Computed values

According to GW (G0W0 from LDA), HfNF (F-43m) has a calculated band gap of 5.54 eV.
At the DFT-PBE level, TaNbO₅ (Pm) (ε_[001] = -0.75%, uniaxial) shows a calculated band gap of 1.83 eV.
According to DFT-PBE, LaAlO₃ (P3m1) (in the unit cell of LaScO₃) has a calculated band gap of 1.77 eV. Experiment gives unstrained LaAlO3 (R-3c) a band gap of 5.6 eV (single crystal, optical measurement).
According to DFT-PBEsol, Cd₂ZnO₃ (C2/m) (in the unit cell of Sn₂ZnO₃) has a calculated band gap of 0.00 eV.
According to HSE06@PBE, a two-dimensional structure of Zr₃Cl₄F₂ (uniaxial strain of -0.75% in the sheet plane, transverse to the shortest primitive vector) has a calculated band gap of 1.66 eV.
According to DFT-HSE06, CdMgSSe (P3m1) (ε_[11̄00] = +0.5%, uniaxial) has a calculated band gap of 2.16 eV.
At the HSE03 level, cubic perovskite YAlO₃ (Pm3̄m) shows a calculated band gap of 4.10 eV.
According to DFT-r2SCAN, HfVS₄ (P6̄m2) (magnetic ordering: ferromagnetic) has a calculated band gap of 0.00 eV.
According to HSE06@PBE, GaPSe₄ (I4̄) (-3.6% equibiaxial strain in (001), other strain components zero) has a calculated band gap of 2.10 eV.
At the WC level, Ta2VMoC2 (P3m1) shows a calculated band gap of 0.00 eV.
At the PW91 level, Cd₂STe (P3m1) shows a calculated band gap of 0.00 eV.
According to PBE0, Sn₃Zr₂TiO₉ (Amm2) has a calculated band gap of 3.81 eV.